First-principles data

We ran HSE06 on trigonal Ta2SrBa3O9 (P-3m1, trigonal) and found that its lattice constant a is 5.943 Å, its lattice constant c is 7.625 Å, its density is 7.158 g/cm³, its mean distance to the nearest neighbour is 2.172 Å, its shortest distance from Sr to its first shell of neighbours is 2.392 Å and its longest distance from Sr to its first shell of neighbours is 2.392 Å. Measurements on it find a = 5.95, c = 7.47 Å (powder). When trigonal ordered Si0.5Ge0.5BiSe3 (P31m, trigonal) is calculated with r2SCAN+D3(BJ), the density is 5.943 g/cm³, the mean distance to the nearest neighbour is 2.447 Å, the lattice constant a is 6.826 Å, the lattice constant c is 6.872 Å, the mean distance from Si to its 4 nearest neighbours is 2.290 Å and the mean distance from Ge to its 4 nearest neighbours is 2.369 Å. We ran r2SCAN on trigonal Co3Fe2Ge (P-3m1, trigonal) (-3% uniaxial strain along [0001], other dimensions held) and found that its density of states within about 0.2 eV of the Fermi level is 0.269 states/eV per atom, its spin polarisation near the Fermi level is 7.93 %, its largest spin moment on one atom is 3.122 μB, its energy relative to the unstrained cell is 13.91 meV/atom and its uniaxial stress, positive in tension is -13.37 GPa. We ran MS1 on monoclinic ordered MgSiP1.5As0.5 (C2, monoclinic) and found that its electron effective mass is 0.36 m_e. When Al2NP (Pmn21) (+2% biaxial strain in the (001) plane) is calculated with r2SCAN, the energy relative to the unstrained cell is 10.81 meV/atom and the mean in-plane stress, positive in tension is 5.809 GPa. We ran BLYP on orthorhombic Ga2InAuLa (Imm2, orthorhombic) and found that its formation energy is -0.51 eV/atom. We ran PBE0 on orthorhombic Al2S3 (Imm2, orthorhombic) (on the lattice of Al2Se3) and found that its computed band gap is 3.99 eV. In experiments on unstrained Al2S3 (α, P61), the band gap is 4.1 eV (300 K). When rhombohedral ZrWTe4 (R3m, rhombohedral) is calculated with rVV10, the density of states within about 0.2 eV of the Fermi level is 0.311 states/eV per atom. We ran MACE-MPA-0 (machine-learned potential) on matlockite-type CeOBr (remark: without LO-TO splitting) and found that its highest zone-center phonon is 358 cm-1. When orthorhombic ordered ScZn0.75Cd0.25Sn (Imm2, orthorhombic) is calculated with rev-vdW-DF2, the density of states within about 0.4 eV of the Fermi level is 0.435 states/eV per atom. When monoclinic ordered Si0.5Ge0.5O2 (Cc, monoclinic) is calculated with PBEsol, the highest zone-centre vibration of the computed cell is 1083 cm⁻¹ and the energy of mixing from GeO2 and SiO2 in the Ama2 structure is 12.44 meV/atom. When rhombohedral Cu3Ca2Sb (R-3m, rhombohedral) is calculated with MACE-MPA-0 (machine-learned potential) (remark: doubtful: it relaxed to a cell whose proportions differ from the given one's by over 8%), the bulk modulus is 46 GPa.